Computed values

Formula & Space group & Case & Theory & Remark & Result & lab value \\
\hline
NbTe$_2$Br$_2$ & P$\bar{1}$ & lattice fixed to that of NbSe$_2$Br$_2$ & HSE06+D3(BJ) & - & lowest ω$_{opt}$(Γ) (< 0 if imaginary) 73.46 cm⁻¹ & - \\
CdVPd$_2$ & P4/mmm & - & optB86b-vdW & doubtful: it includes the strain energy of another functional's geometry & formation enthalpy -0.27 eV per atom & - \\
BaSr$_2$MgAg$_2$ & I4mm & - & PET-MAD-S 1.6 (machine-learned potential) & - & cell volume per atom 33.1 A^3/atom & - \\
ZrPt$_3$B & Pm$\bar{3}$m & - & MACE-MPA-0 (machine-learned potential) & doubtful: the cell is unstable against strain in DFT & elastic constant C$_{11}$ 270.1 GPa; elastic constant C$_{12}$ 162.2 GPa; elastic constant C$_{44}$ -22.66 GPa & - \\
pyrite-type GeN$_2$ & - & under biaxial strain of +1.5% in the (001) plane, other dimensions fixed & r²SCAN & without LO-TO splitting & ω$_{max}$(Γ) 956 cm⁻¹ & - \\
LiCaBO$_3$ & P$\bar{1}$ & - & r²SCAN & doubtful & hole effective mass (harmonic mean over directions) 3.586 m_0 & - \\
YTa$_2$Ni$_2$ & I4/mmm & - & HSE & - & mean density of states in a window of roughly ±0.2 eV centred on E$_F$ 1.053 states/eV per atom & - \\
ordered In$_{0.8}$Al$_{0.2}$N & Imm2 & - & MS-PBEl & - & cell volume per atom 14.7 A^3/atom & - \\
K$_2$GeAs$_2$ & Ibam & - & rev-vdW-DF2 & - & cell volume per atom 31.3 A^3/atom & volume 30.58 Å³/atom (diffraction) \\
K3H2F & P-3m1 & - & DFT-LDA & - & cell volume per atom 19.2 A^3/atom & - \\
VInSbF$_6$ & P3 & +1% biaxial strain parallel to (0001) & PBEsol+U+SOC & - & net spin moment 0.33 μ_B/atom & - \\
Zr$_2$Ge & I4/mcm & - & GGA-PBEsol & - & formation enthalpy -0.81 eV per atom & - \\